Calculated properties

GaAl2 (P-3m1) by DFT-LDA => lowest optical phonon at the zone centre (negative if imaginary) 60.41 cm⁻¹
NiTi (P21/m), -1.5% biaxial strain in the (010) plane by DFT (r2SCAN) => lowest optical phonon at the zone centre (negative if imaginary) 159.2 cm⁻¹
NbOs₂ (#227) by DFT (PBEsol) => lowest optical phonon at the zone centre (negative if imaginary) -80.99 cm⁻¹
gamma-GaSe (#160), +2.4% biaxial strain in the (0001) plane, other dimensions held by r²SCAN+D3(BJ) => lowest optical phonon at the zone centre (negative if imaginary) 61.07 cm⁻¹
Zr₂Ta (#156) by PET-MAD-S 1.6 (machine-learned potential) => lowest optical phonon at the zone centre (negative if imaginary) 24.27 cm⁻¹
orthorhombic NaBF₄ by DFT (r2SCAN) => lowest optical phonon at the zone centre (negative if imaginary) 40.21 cm⁻¹, mean electronic relative permittivity 1.753, long-wavelength refractive index (mean over directions) 1.324; vs experiment: refractive index 1.301 (at 589 nm, least principal value, optical mineralogy)
NaGa₄ (#139), +0.5% uniaxial strain along [001] by DFT (PBEsol) => lowest optical phonon at the zone centre (negative if imaginary) 57.89 cm⁻¹
MgCu₂N₂ (#164) by PET-OMAD-S (machine-learned potential) => lowest optical phonon at the zone centre (negative if imaginary) 127.9 cm⁻¹
2H-WSe₂ (#194), +3.6% biaxial strain in the (0001) plane by PBE+D3(BJ) => lowest optical phonon at the zone centre (negative if imaginary) 24.36 cm⁻¹
LaYO₃ (#156), at 7.5 GPa by DFT (PBEsol) => lowest optical phonon at the zone centre (negative if imaginary) 130.7 cm⁻¹, mean electronic relative permittivity 4.785
CaSnS2 (R-3m) by DFT (PBEsol) => lowest optical phonon at the zone centre (negative if imaginary) 80.54 cm⁻¹
Sr₂RuSnO₆ (#123) by MACE-MPA-0 (machine-learned potential) => lowest optical phonon at the zone centre (negative if imaginary) 45.18 cm⁻¹
ZrPtS₂Se₂ (#6) by GFN1-xTB (tight binding) (remark: doubtful: it relaxed to a cell whose proportions differ from the given one's by over 8%) => lowest optical phonon at the zone centre (negative if imaginary) 34.76 cm⁻¹
Al₃As₂Sb (#156) by DFT (PBEsol) => lowest optical phonon at the zone centre (negative if imaginary) 50.51 cm⁻¹
ZnSnN2 (P3m1) by DFT (PBE) => lowest optical phonon at the zone centre (negative if imaginary) 90.87 cm⁻¹
PdCoSi₂ (#123) by MACE-MPA-0 (machine-learned potential) (remark: doubtful: it relaxed to a cell whose proportions differ from the given one's by over 8%) => lowest optical phonon at the zone centre (negative if imaginary) -67.60 cm⁻¹
IrNiSi (#216) by DFT (PBEsol) => lowest optical phonon at the zone centre (negative if imaginary) 196.8 cm⁻¹
VF₂ (#136), -0.5% biaxial strain in the (001) plane by DFT (PBE) => lowest optical phonon at the zone centre (negative if imaginary) 58.48 cm⁻¹
MgZnO₂ (#156) by DFT (PBE) => lowest optical phonon at the zone centre (negative if imaginary) 79.89 cm⁻¹, mean electronic relative permittivity 3.786, long-wavelength refractive index (mean over directions) 1.946
wurtzite GaN (P63mc), -0.75% biaxial strain in the (0001) plane by vdW-DF2 => lowest optical phonon at the zone centre (negative if imaginary) 136.3 cm⁻¹
TiS₂ (#164), -3% biaxial strain in the (0001) plane by DFT-LDA => lowest optical phonon at the zone centre (negative if imaginary) 212.1 cm⁻¹
alpha-SnO (#129) by DFT-LDA => lowest optical phonon at the zone centre (negative if imaginary) 115.7 cm⁻¹
CdPbS₂ (#115) by DFT-LDA => lowest optical phonon at the zone centre (negative if imaginary) 34.94 cm⁻¹
Cd3HgS2Se2 (Pmm2) by Stillinger-Weber (force field) => lowest optical phonon at the zone centre (negative if imaginary) 60.42 cm⁻¹
HgSrN (#131) by PET-MAD-S 1.6 (machine-learned potential) => lowest optical phonon at the zone centre (negative if imaginary) 53.23 cm⁻¹
In2Ga3N5 (R3m) by PET-OMat-S+D3(BJ) (machine-learned potential) => lowest optical phonon at the zone centre (negative if imaginary) 60.87 cm⁻¹
B₂Al₂P₃As (#38) by DFT (PBEsol) => lowest optical phonon at the zone centre (negative if imaginary) 97.47 cm⁻¹
beta-PtO₂, +2.4% biaxial strain in the (001) plane by PET-OMat-S (machine-learned potential) => lowest optical phonon at the zone centre (negative if imaginary) 162.2 cm⁻¹
LaAlO3 (I4/mcm) by SevenNet-0 (machine-learned potential) => lowest optical phonon at the zone centre (negative if imaginary) -54.74 cm⁻¹
RbLuSeTe (Pmm2) by PET-OMat-S (machine-learned potential) => lowest optical phonon at the zone centre (negative if imaginary) 24.88 cm⁻¹
ScAlP2 (P3m1), at 4 GPa by DFT (PBE) => lowest optical phonon at the zone centre (negative if imaginary) 60.14 cm⁻¹, mean electronic relative permittivity 8.883, long-wavelength refractive index (mean over directions) 2.981
HgZnSe₂ (#156) by SevenNet-0 (machine-learned potential) => lowest optical phonon at the zone centre (negative if imaginary) 33.90 cm⁻¹